Task: estimate the isotropic Eliashberg theory in PBEsol result for LiRuAs [P4/nmm, #129].
Answer: superconducting transition temperature from isotropic Eliashberg theory 0.0 K

Task: estimate the r2SCAN+D4 result for antimony sulfochloride [C2/m, #12].
Answer: calculated Kane energy parameter of the lowest vertical band-to-band transition 0.00 eV

Task: estimate the r2SCAN result for Nb2V3Ga [Amm2, #38].
Answer: ΔEf -0.19 eV per atom

Task: estimate the anisotropic Eliashberg theory in r2SCAN result for Li2PdP [F-43m, #216].
Answer: anisotropic Eliashberg Tc (r2SCAN) 6.4 K

Task: estimate the r2SCAN+rVV10 fit to orders result for CrSCl [I41md] (transition: Curie).
Answer: Weiss constant from a fit to ordered spin states 354 K, spin-wave bandwidth from exchange constants fitted to magnetic orderings 106 meV and spin wave stiffness coefficient from exchange constants fitted to spin configurations 102 meV Å²

Q: What does HSE06 give for CsPaB2O6 [Pmn2_1, #31]?
A: The calculated band-gap energy is 5.25 eV.

Q: What does an optimally tuned hybrid (PBE-based) give for HgZnS2 [Pmc2_1, #26]?
A: The tuned SR EXX fraction is 25.6 % and the ⟨r²⟩ − ⟨r⟩² of the Wannier function used for tuning is 2.35 Å².

Task: estimate the r2SCAN result for YRuAsO [P4/nmm, #129].
Answer: ΔEf -2.06 eV per atom

Q: What does r2SCAN give for YbAg8 [I4/mmm, #139]?
A: The volume is 18.5 Å3/atom.

Q: What does r2SCAN, for the best-conducting or the mean polarisation give for Mg3Hg [I4/mmm, #139]?
A: The lowest plasmon resonance energy (max-conductivity or avg. polarization) is 10.46 eV.

Task: estimate the r2SCAN result for Tl2CuScBr6 [Fm-3m, #225].
Answer: net magnetization 0.00 Bohr magnetons per atom

Q: What does r2SCAN+rVV10 give for CaSnPBr [R3m, #160]?
A: The ρ is 3.95 g/cm3 and the E_coh is 3.88 eV per atom.

Task: estimate the r2SCAN result for MgAg4 [I4/m].
Answer: ρ 8.69 g/cm3, energy relative to the most stable decomposition products 2 meV atom⁻¹, E_coh 2.74 eV per atom and DOS(EF) 0.27 per eV per atom

Task: estimate the HSE06 result for Na2GaAlSi2O8 [P-4, #81].
Answer: calculated band-gap energy 6.32 eV

Task: estimate the PET-MAD, quasi-harmonic to first order, on a structure that the potential relaxed and DFT didn't result for NbW3 [Fm-3m, #225].
Answer: αL (directional avg., 300 K, ML potential) 5.5 ppm/°C, mean αL (ML potential, 300–1000 K) 5.7 ppm/°C, Grüneisen γ (300 K, ML potential) 1.38, αV KT (300 K, ML potential) 3.31 MPa/K, a-axis CTE at 300 K (MLIP) 5.5 ppm/°C and αb (300 K, MLIP) 5.5 ppm/°C

Q: What does G0W0 from r2SCAN, before the exciton give for RbMgH3 [Pm-3m]?
A: The calculated Eg (G0W0, no excitonic correction) is 4.80 eV.

Task: estimate the HSE06 result for LaAuO3 [Pnma].
Answer: calculated minimum direct energy gap 2.70 eV

Task: estimate the r2SCAN result for HfTiOs2 [P4/mmm, #123].
Answer: resistivity ρ at 300 K 4.5 uOhm cm

Q: What does r2SCAN+rVV10 give for lutetium oxyiodide [R-3m, #166]?
A: The volume is 22.2 Å3/atom.
In the lab, LuOI (P4/nmm) shows a volume of 22.80 Å³/atom (293 K, diffraction).

Q: What does r2SCAN give for corundum-type indium oxide [R-3c, #167]?
A: The calculated minimum direct energy gap is 1.84 eV.
In the lab, In2O3 (cubic, Ia-3) shows a band gap of 2.8 eV (direct).

Q: What does r2SCAN give for CaTc2Si2 [I4/mmm, #139]?
A: The volume is 17.4 Å3/atom.

Task: estimate the r2SCAN result for BaPdSn3 [I4mm].
Answer: lowest principal value of ρe-ph at 300 K from the r2SCAN functional 17.30 uOhm cm, ρ_max/ρ_min over crystal directions in r2SCAN 1.62, electrical resistivity due to phonon scattering at 77 K, calculated with Ziman's formula and the r2SCAN functional 4.05 uOhm cm, temperature coefficient of the phonon-limited resistivity at 300 K in r2SCAN 0.35 % per K, Drude relaxation time at 300 K (r2SCAN) 11.7 fs and plasma energy ħω_p (r2SCAN) 4.60 eV

Q: What does r2SCAN, of the electrons alone, at long wavelengths give for Ac2MgZrO6 [P21/m]?
A: The refractive index is 2.069 and the linear birefringence is 0.032.

Q: What does r2SCAN+rVV10 give for Li2Hg3PbBi4 [Pmmm, #47]?
A: The net magnetization is 0.00 Bohr magnetons per atom.

Q: What does r2SCAN+rVV10 give for Ca2Cu [Pnma, #62]?
A: The ΔEf is -0.06 eV per atom.

Task: estimate the r2SCAN with independent particles and HSE06's gap result for Ba3CaMoO7 [P2_1, #4].
Answer: IPA optical dielectric constant 4.30, constringence 18.6, difference in optical absorption threshold between polarizations 0.10 eV, maximum theoretical power conversion efficiency (PCE) of a solar absorber layer 500 nm thick 0.6 % and α(589 nm) 0.00 per μm

Q: What does r2SCAN give for LiCu2O3 [Pmmn, #59]?
A: The volume is 9.7 Å3/atom.

Task: estimate the r2SCAN result for CuZnSeBr [P3m1].
Answer: ΔEf -0.58 eV per atom

Task: estimate the phonons at Γ and the response to a field (r2SCAN) result for CuBSeS [I212121] (temperature: 300, bands: hse06, carriers: holes, doping: 19).
Answer: static permittivity entered in the AMSET transport calculation 9.6 and effective polar phonon energy 50 meV

Task: estimate the r2SCAN+rVV10 result for Li4PdPt3 [P-6m2].
Answer: ρ 11.10 g/cm3, energy relative to the most stable decomposition products 5 meV atom⁻¹, E_coh 4.20 eV per atom and DOS(EF) 0.28 per eV per atom

Q: What does r2SCAN+rVV10 give for Ni2SbTe2 [R3m, #160]?
A: The ρ is 7.71 g/cm3, the E_coh is 3.80 eV per atom and the DOS(EF) is 0.464 per eV per atom.

Q: What does r2SCAN+rVV10 give for Cs2PbAs2 [Ibam, #72]?
A: The volume is 40.8 Å3/atom.